Calculated properties

Within optB88-vdW, CuV2S6 (C2/m, No. 12) is found to have a calculated band gap of 0.00 eV. Within r²SCAN, Cr2MoVN4 (P3m1, No. 156) (ordering with P3m1 symmetry, 4% of pairs unlike) is found to have a volume of 8.7 Å³/atom. Within PBEsol+SOC, UAsS (P4/nmm, No. 129) (remark: doubtful) is found to have a density of states within about 0.2 eV of the Fermi level of 1.324 states/eV per atom, a largest spin moment on one atom of 1.446 μB and a largest orbital moment on one atom, in size of 1.803 μB. Measurements on UAsS (P4/nmm) find an ordered moment of 1.14 μB (for U, neutron diffraction). PdAu2 (C2/m) (-1.2% uniaxial strain along [010]) was studied in GGA-PBEsol, where its volume equals 16.1 Å³/atom. Within GGA-PBEsol, Rh8Ir (I4/mmm, No. 139) (pressurized to 4 GPa) is found to have a volume of 13.4 Å³/atom. VRuNiPt (Pmmm, No. 47) was studied in PBEsol+SOC, where its density of states within about 0.2 eV of the Fermi level equals 0.977 states/eV per atom. Within GGA-PBEsol, CoAlSi (Pnma) is found to have a volume of 13.2 Å³/atom. Within GGA-PBEsol, barium bismuthate (BaBiO3) (Fm-3m, No. 225) is found to have a formation energy of -1.91 eV/atom. Within WC, Mn5Ta (P-62m) is found to have a density of states within about 0.2 eV of the Fermi level of 1.087 states/eV per atom, a spin polarisation near the Fermi level of -21.44 % and a largest spin moment on one atom of 3.298 μB. C4H4Cl2HgN2O (P2_1/c, No. 14) was studied in DSH+SOC, where its calculated band gap equals 5.69 eV. Zr3TeS5 (P31m, No. 157) was studied in r2SCAN+D3(BJ), where its formation energy equals -1.72 eV/atom. Within GGA-PBEsol, HgPbSe2 (P-4m2, No. 115) is found to have a density of 7.000 g/cm³, a mean distance to the nearest neighbour of 2.768 Å, a lattice constant a of 4.481 Å, a lattice constant c of 13.37 Å and a mean distance from the Pb site to its 4 nearest neighbours of 2.922 Å. In3Ga2BSb6 (P3m1, No. 156) (-1% (11-20) biaxial strain) was studied in r²SCAN, where its lattice constant a equals 4.371 Å, its lattice constant c equals 21.50 Å, its density equals 5.669 g/cm³, its mean distance to the nearest neighbour equals 2.610 Å, its shortest distance from In to its first shell of neighbours equals 2.753 Å and its longest distance from In to its first shell of neighbours equals 2.804 Å. Within r²SCAN, Pb5SnS5Se (Pm, No. 6) (+2% uniaxial deformation along [100]) is found to have an energy relative to the unstrained cell of 1.236 meV/atom and a uniaxial stress, positive in tension of 0.730 GPa. Within GGA-PBEsol, BaBiN3 (Pm-3m, No. 221) (at the lattice parameters of BaBiO3) is found to have a density of states within about 0.2 eV of the Fermi level of 1.107 states/eV per atom, a shear modulus (Hill average) of 33.90 GPa, a Young's modulus (Hill average) of 91.12 GPa, an elastic constant C11 of 220.2 GPa, an elastic constant C12 of 35.89 GPa and an elastic constant C44 of 14.69 GPa. NaLiAgF6 (P-31c, No. 163) was studied in PBEsol+U (remark: doubtful: the average over energy may be far from the value at the Fermi level itself, and can even change the other way), where its density of states within about 0.4 eV of the Fermi level equals 0.612 states/eV per atom. Within HISS, LaNi4Sb2 (R-3m, No. 166) is found to have a calculated band gap of 0.00 eV. Within r²SCAN, MnPtZn2 (I4/mmm, No. 139) (pressurized to 3 GPa) is found to have a longitudinal speed of sound in a polycrystal of 4.631 km/s, a transverse speed of sound in a polycrystal of 2.370 km/s and an elastic Debye temperature of 329.6 K. Within HSE, Ta2RuCo3Ni2 (Cmmm, No. 65) is found to have a formation energy of -0.27 eV/atom. CrIr3 (Pm-3m, No. 221) (uniaxially strained by +1.5% along [111], zero transverse strain) was studied in r2SCAN+SOC, where its density of states within about 0.2 eV of the Fermi level equals 0.704 states/eV per atom, its largest spin moment on one atom equals 2.506 μB and its largest orbital moment on one atom, in size equals 0.082 μB. Within r²SCAN, AgCNSe (Pnnm) (+2.4% biaxial strain in the (010) plane, other dimensions held) is found to have a hole mass (harmonic mean over directions) of 0.690 m_e, an energy relative to the unstrained cell of 1.570 meV/atom and a mean in-plane stress, positive in tension of 0.762 GPa. Within r²SCAN, Cd2Zn3Se5 (I-4m2, No. 119) (biaxially strained by +3.6% in the (001) plane, cell otherwise fixed) is found to have a calculated smallest direct gap of 1.201 eV. Cu5Si (P-62m) was studied in SCAN, where its density of states within about 0.2 eV of the Fermi level equals 0.301 states/eV per atom. In2CN2O2 (P6_3/mmc, No. 194) was studied in SCAN, where its electron effective mass equals 0.41 m_e. Co5Cu2Ti7 (P4/mmm) was studied in GGA-PBEsol, where its density of states within about 0.4 eV of the Fermi level equals 1.195 states/eV per atom. Within r2SCAN+D3(BJ), Sc2CF2 (R-3m) is found to have a volume of 13.0 Å³/atom. Within GGA-PBEsol, BaMg6Cu2Au2 (Amm2, No. 38) is found to have a density of states within about 0.4 eV of the Fermi level of 0.531 states/eV per atom. Within TASK, ScCuPb (P-62m, No. 189) (+1.6% (10-10) biaxial strain) is found to have a density of states within about 0.2 eV of the Fermi level of 0.168 states/eV per atom. Within GGA-PBEsol, tetragonal yttrium niobate (I4_1/a, No. 88) (+2% (001) biaxial strain) is found to have a volume of 12.5 Å³/atom. In experiments on unstrained YNbO4 (C2/c), the volume is 12.22 Å³/atom (diffraction). Within GGA-PBEsol, Ba2Zn2Sn (C2/c, No. 15) is found to have a calculated band gap of 0.00 eV. Within r2SCAN+SOC, Ba3Mg6Pt3Ag2Au (Fmm2, No. 42) (+3% (010) biaxial strain) is found to have a calculated band gap of 0.00 eV. cubic CABB (pressurized to 3 GPa) was studied in r2SCAN+D3(BJ), where its hole mass (harmonic mean over directions) equals 0.318 m_e.